DFT results

When Bi₄SnTe₇ in P3̄m1 is calculated with AMSET without the carriers' screening of phonons (r²SCAN's bands fitted to HSE06's, with spin-orbit coupling), the rate at which polar phonons scatter holes in the pure crystal at 600 K is 75.1 per ps.

We ran r²SCAN on TiMnFe₄ in P3m1 and found that its volume is 13 Å³ per atom.

When KY(SeO₃)₂ in Pnma is calculated with r²SCAN, the density is 3.78 g/cm³, the energy above competing phases is -34 meV/atom and the cohesive energy is 4.65 eV/atom. Experiment gives it a density of 3.831 g/cm³ (calculated from X-ray cell).

We ran r²SCAN+rVV10 on Cu₂HgSiSeS₃ in Cm and found that its volume is 20 Å³ per atom.

When BiPd₂O₄ in P1̄ is calculated with r²SCAN, the formation energy is -0.9 eV per atom.

We ran r²SCAN on Nb₂Ru₅SiB₂ in P4/mbm and found that its bulk modulus is 297 GPa.

We ran r²SCAN on Ca₄Au₅Ge₃ in P6̄m2 and found that its shear modulus is 35 GPa and its Young's modulus is 89 GPa.

We ran anisotropic Eliashberg theory in r²SCAN on Zr₂Ni₁₂P₇ in P6̄ and found that its superconducting temperature by anisotropic Eliashberg theory in r2SCAN is 0.0 K.

We ran r²SCAN with independent particles and r²SCANh's gap, where absorption reaches 1 per μm on Si₃As₄ in P4̄3m (gap: own, wavelength: 589, thickness: 500) (remark: by direct transitions alone, 0.26 eV above the indirect gap) and found that its photon energy at which absorption reaches 1 per μm is 1.36 eV.

When Bi₆TeO₁₂ in R3̄ is calculated with an optimally tuned hybrid (PBE-based), the tuned share of exact exchange at short range is 20.7 % and the spread of the Wannier function that it's tuned on is 1.20 Å².

We ran r²SCAN on Ba₂AgTeO₆ in I4/m and found that its volume is 15 Å³ per atom.

When YReO4 in Cmcm (double counting: following, bands: r2scan, kelvin: 600, wavelength: 633) is calculated with r²SCAN+DMFT at 600 K with no U on the anions, paramagnetic, the energy of the lowest plasmon by DMFT, for the best-conducting or the mean polarisation is 2.29 eV.

We ran HSE on SrBe₂N₂ in I4/mcm and found that its computed least direct gap is 3.18 eV.

We ran r²SCAN on NaAuGe in Pnma and found that its formation energy is -0.3 eV per atom.

We ran Slack's formula on r²SCAN's elastic constants on alumotantite (aluminium tantalate) and found that its lattice thermal conductivity at 300 K by Slack's formula is 14.4 W/(m K). Experiment gives AlTaO4 (C2/m) a thermal conductivity of 3.9 W/(m K) (polycrystal, 94.5% dense, 298 K, laser flash with DSC heat capacity).

When ZnTi₅N₆ in C2/m is calculated with r²SCAN, at 300 K with vibrations, the volume at 300 K with vibrations by r2SCAN is 9.66 Å³ per atom.

When the (001) surface of Ba₄LaO₅ in I4 is calculated with r²SCAN+rVV10, the surface energy is 0.6 J/m².

We ran r²SCAN on the (201) surface of TaMo₂B₂ in P4/mbm and found that its work function is 4.5 eV.

When MgCd₂Te₃ in Cc is calculated with HSE, the computed least direct gap is 2.07 eV, the computed band gap with spin-orbit coupling is 1.78 eV, the density is 5.02 g/cm³ and the energy above competing phases is 3 meV/atom.

When BaV₃O₈ in P2₁/m is calculated with r²SCAN, the free path beyond which half of the heat is carried at 300 K by the Boltzmann equation in r2SCAN is 1.3 nm and the share of the heat-carrying phonons' scattering that is by four-phonon collisions at 300 K by the Boltzmann equation in r2SCAN is 26.3 %.

We ran r²SCAN on the (01-12) surface of NiHfF6 in Fm-3m and found that its ionization energy is 8.1 eV.

When the (211) surface of Pt₁₂Si₅ in I4/m is calculated with r²SCAN, the surface energy is 1.4 J/m².

We ran strained cells' stresses (r²SCAN+rVV10) on Sc2GeI2 in R-3m and found that its longitudinal modulus, as AMSET was given it is 56 GPa.

We ran r²SCAN on BaNdGaO4 in I4mm (remark: 4f moments left out) and found that its magnetic moment is 0.0 μB per atom.